DFT results

* BaSrMg2S4 (Cm): DFT (r2SCAN) average volume per atom 25.2 Å³/atom
* tetragonal AgNaCl2 (P4/mmm): HSE06+D3 average volume per atom 20.8 Å³/atom
* rhombohedral In3Se2Cl5 (R3): r²SCAN+rVV10 average volume per atom 26.6 Å³/atom
* orthorhombic InBaKBr4 (I2_12_12_1): r²SCAN+rVV10 average volume per atom 33.1 Å³/atom
* orthorhombic LiAlC2N4 (Pbcn): r²SCAN+D4 average volume per atom 9.8 Å³/atom
* cubic K3SbO3 (P2_13): DFT (r2SCAN) average volume per atom 20.9 Å³/atom; vs measured: volume 20.81 Å³/atom (293 K, diffraction)
* cubic RhAgRb2I6 (Fm-3m): r²SCAN+rVV10 average volume per atom 36.0 Å³/atom
* hexagonal SnAgPm3S7 (P6_3): DFT (r2SCAN) average volume per atom 22.8 Å³/atom
* monoclinic Ru4Ni16Ti3P6 (Cm): DFT (r2SCAN) average volume per atom 11.8 Å³/atom
* NaCa2Cu3Sb3 (P6322): DFT (r2SCAN) average volume per atom 23.6 Å³/atom
* monoclinic ReLuCaO6 (P2): DFT (r2SCAN) average volume per atom 15.3 Å³/atom
* rhombohedral Ti2MgCaO6 (R3): PBE0 average volume per atom 10.8 Å³/atom
* monoclinic V2Pb3O8 (C2/c): DFT (r2SCAN) average volume per atom 15.4 Å³/atom; vs measured: V2Pb3O8 (R-3m): volume 16.27 Å³/atom (diffraction)
* hexagonal RhMg (P-6m2): DFT (r2SCAN) average volume per atom 15.1 Å³/atom; vs measured: RhMg (Pm-3m): volume 14.88 Å³/atom (diffraction)
* Ca2AgAl7 (P4mm): DFT-PBEsol average volume per atom 20.3 Å³/atom
* tetragonal NiY2C2 (I4/mmm): DFT (r2SCAN) average volume per atom 15.8 Å³/atom
* elpasolite AlNaK2H6: DFT (r2SCAN) average volume per atom 13.0 Å³/atom
* tetragonal Co2SmN2 (I4/mmm): DFT (r2SCAN) average volume per atom 11.5 Å³/atom
* tetragonal YNaF4 (P4/mmm): DFT (r2SCAN) average volume per atom 13.0 Å³/atom
* rhombohedral AlPtO2 (R-3m): DFT (r2SCAN) average volume per atom 10.4 Å³/atom
* orthorhombic Sn3Cu2Mg3 (Cmmm): DFT (r2SCAN) average volume per atom 20.8 Å³/atom
* orthorhombic HBO2 (P2_12_12_1): DFT (r2SCAN) average volume per atom 7.0 Å³/atom; vs measured: HBO2 (P21/c): volume 8.79 Å³/atom (183 K, diffraction)
* rhombohedral YNaS2 (R-3m): r²SCAN+rVV10 average volume per atom 22.3 Å³/atom; vs measured: volume 22.49 Å³/atom (302 K, diffraction)
* orthorhombic Ge2AsP3 (Pnma): r²SCANh average volume per atom 23.3 Å³/atom